{"compound": "orthorhombic GeS", "space_group": "Pnma", "lab value": "volume 20.48 Å³/atom (diffraction)", "method": "r2SCAN+rVV10", "volume [A^3/atom]": 21.1}
{"compound": "MgGa2SnAs4", "space_group": "I-42m, tetragonal", "system": "(103) face", "method": "r2SCAN+rVV10", "γ_surf [J m-2]": 0.82}
{"compound": "La4Y2O9", "space_group": "C2/m, monoclinic", "method": "r²SCAN", "formation energy [eV per atom]": -3.72}
{"compound": "Cs2MgGeTe4", "space_group": "I-42m, tetragonal", "method": "HSE06+D3", "calculated energy gap [eV]": 1.52}
{"compound": "Ag2CuNbTe4", "space_group": "P-42m, tetragonal", "method": "HSE", "calculated energy gap [eV]": 1.49}
{"compound": "Ca5Sn2As6", "space_group": "Pbam, orthorhombic", "system": "elements: metals", "method": "r²SCAN", "formation energy of the most stable exchange antisite pair [eV]": 2.02}
{"compound": "KNaBi2Ti2O8", "space_group": "P21", "method": "r2SCAN+rVV10", "density ρ [g/cc]": 6.07, "decomposition energy (negative if stable) [meV/atom]": 26, "E_coh [eV per atom]": 5.20}
{"compound": "Ca4In7RhO16", "space_group": "Pm, monoclinic", "method": "r²SCAN", "formation energy [eV per atom]": -2.18}
{"compound": "SrCaBN2Cl", "space_group": "P2_1/m, monoclinic", "method": "an estimate of Ce³⁺'s light (r2SCAN+U ΔSCF and a learned potential's force constants)", "Ce(III) luminescence Stokes shift (est.) [eV]": 0.48, "estimated FWHM of each of the two Ce³⁺ emission bands at 300 K [meV]": 292}
{"compound": "RbAlTiO4", "space_group": "P6_3, hexagonal", "method": "an optimally tuned hybrid (PBE-based, with a spin-orbit correction)", "calculated direct–fundamental bandgap difference (optimally tuned hybrid functional) [eV]": 0.06}
{"compound": "ordered K0.5Na0.5P", "space_group": "P2_12_12_1, orthorhombic", "system": "(201) face", "method": "r²SCAN", "remark": "perhaps lowered by a distortion", "γ_surf [J m-2]": 0.31}
{"compound": "CaNiSi2", "space_group": "Cmcm, orthorhombic", "method": "r2SCAN+rVV10", "formation energy [eV per atom]": -0.62}